Calculated properties

With r2SCAN, we obtain for Ga4Al2PSb5 (R3) ((10-10) in-plane biaxial strain of -3%) a calculated smallest direct gap of 0.187 eV.

Calculations on CuAuAl2Se4 (I-4) (at 1 GPa) with LMBJ yield a calculated smallest direct gap of 1.440 eV.

Calculations on RbKCl2F12 (R-3) ((11-20) in-plane biaxial strain of +2%) with M06-2X yield a calculated smallest direct gap of 7.509 eV.

Experimentally, unstrained HgS (P3221) has a band gap of 2.0 eV. Calculations on cinnabar (HgS) (+1.5% shear deformation between [1-100] and [11-20]) with QSGW yield a calculated smallest direct gap of 3.092 eV.

Measurements on unstrained MgWO4 (P2/c) find a band gap of 4.95 eV (77 K, excitation threshold of thermally stimulated luminescence). Calculations on wolframite-type MgWO4 (P2/c) (uniaxially strained by -0.75% along [100]) with mBJ yield a calculated smallest direct gap of 4.550 eV.

With r2SCAN0, we obtain for ZrSn2S4Se2 (C2/m) a calculated smallest direct gap of 2.270 eV.

With HSEsol, we obtain for GaAl4BP6 (P3m1) a calculated smallest direct gap of 1.694 eV and a hole mass (harmonic mean over directions) of 0.365 m_e.

Calculations on SrPdBi2O6 (R3) with DD-PBE0 yield a calculated smallest direct gap of 1.985 eV.

With HSE06, we obtain for Mg4La4N4SO3 (Cm) a calculated smallest direct gap of 1.949 eV.

Measurements on BiSeBr (Pnma) find a smallest direct gap of 1.54 eV (film, room-temperature photoluminescence peak). With DD-r2SCANH, we obtain for BiSeBr (P6_3mc) a calculated smallest direct gap of 2.224 eV.

Calculations on Mg5TeSe4 (Immm) ((100) in-plane biaxial strain of +2%) with GW (G0W0 from r2SCAN) yield a calculated smallest direct gap of 1.885 eV.

Calculations on PdSe2 (P2_1/c) ((010) in-plane biaxial strain of -2%) with r2SCAN+rVV10 yield a calculated smallest direct gap of 0.631 eV.